Calculated properties

Task: estimate the MACE-MPA-0 (machine-learned potential) result for Fe₃Cu₃Sn₂ in P6̄m2.
Answer: cell volume per atom 14.3 Å^3/atom

Q: What does DFT (PBE) give for ZrTiSi₂O₈ in P321 (P321 order with 100% unlike pairs)?
A: The cell volume per atom is 19.8 Å^3/atom.

Task: estimate the DFT (PBEsol) result for TaNb₂N₃ in P3̄m1.
Answer: cell volume per atom 10.5 Å^3/atom

Q: What does r2SCAN meta-GGA give for Ag₂In₂IClBr₂ in P4mm?
A: The cell volume per atom is 35.3 Å^3/atom.

Q: What does rSCAN give for AlBN2 in R3m?
A: The cell volume per atom is 8.2 Å^3/atom.

Task: estimate the DFT (PBE) result for MoIrO₆ in P4/mmm (at 10 GPa).
Answer: cell volume per atom 13.1 Å^3/atom

Q: What does r2SCAN+D3(BJ) give for HO in P41212?
A: The cell volume per atom is 7.2 Å^3/atom.
Measurements on it find a volume of 8.24 Å³/atom (diffraction).

Task: estimate the PET-OMat-S+D3(BJ) (machine-learned potential) result for RuO4 in C2/c (at 4 GPa).
Answer: cell volume per atom 13.2 Å^3/atom

Q: What does r2SCAN meta-GGA give for Zr₂Ti₃N₅ in C2/m (+2% uniaxial strain along [001])?
A: The cell volume per atom is 10.7 Å^3/atom.

Task: estimate the SevenNet-l3i5 (machine-learned potential) result for double perovskite tricalcium tungstate (+1.6% biaxial strain in the (001) plane).
Answer: cell volume per atom 13.6 Å^3/atom
As measured, unstrained Ca3WO6 (P21/c) has a volume of 12.91 Å³/atom (diffraction).

Task: estimate the DFT (PBEsol) result for Pt₂CuIn in P4/mmm.
Answer: cell volume per atom 15.2 Å^3/atom

Q: What does DFT (PBEsol) give for Y₅ScTa₂O₁₄ in C2/m?
A: The cell volume per atom is 12.7 Å^3/atom.

Task: estimate the rev-vdW-DF2 result for ScTaSb2Cl2 in P2/m.
Answer: cell volume per atom 24.3 Å^3/atom

Task: estimate the CHGNet 0.3.0 (machine-learned potential) result for FeO in Fm-3m (+1.5% uniaxial strain along [111]).
Answer: cell volume per atom 10.6 Å^3/atom
Experimentally, unstrained FeO (Fm-3m) has a volume of 10.12 Å³/atom (298 K, diffraction).

Task: estimate the BLYP result for Ti4CN3 in Pm-3m.
Answer: cell volume per atom 10.1 Å^3/atom

Task: estimate the GFN1-xTB (tight binding) result for GeSi2N4 in Pm (+1.5% uniaxial strain along [010]).
Answer: cell volume per atom 11.9 Å^3/atom

Q: What does PET-MAD-S 1.6 (machine-learned potential) give for Mg₂CdHg₂Te₅ in I4̄m2 (-3% biaxial strain in the (110) plane)?
A: The cell volume per atom is 34.0 Å^3/atom.

Task: estimate the PET-OMat-S (machine-learned potential) result for ferroelectric LiTaO3 in R3c (-1.6% uniaxial strain along [0001]).
Answer: cell volume per atom 10.8 Å^3/atom
Experimentally, unstrained LiTaO3 (R3c) has a volume of 10.57 Å³/atom (293 K, diffraction).

Task: estimate the MACE-MPA-0 (machine-learned potential) result for Zr6HfGeO16 in C2.
Answer: cell volume per atom 11.6 Å^3/atom

Task: estimate the DFT (PBE) result for Zr₅Ni₃B in P6₃/mcm.
Answer: cell volume per atom 16.8 Å^3/atom

Task: estimate the r2SCAN meta-GGA result for HfTi₂TaSi₄ in Pmmm.
Answer: cell volume per atom 15.6 Å^3/atom

Q: What does DFT (PBEsol) give for Nb₂Se₅ in Pbam (at 2 GPa)?
A: The cell volume per atom is 26.4 Å^3/atom.

Q: What does DFT (PBE) give for VO2(B) in C2/m?
A: The cell volume per atom is 11.5 Å^3/atom.
When VO2 (C2/m) is measured, the volume is 11.42 Å³/atom (diffraction).

Q: What does MACE-MPA-0 (machine-learned potential) give for AgSbOSe in P3m1?
A: The cell volume per atom is 21.2 Å^3/atom.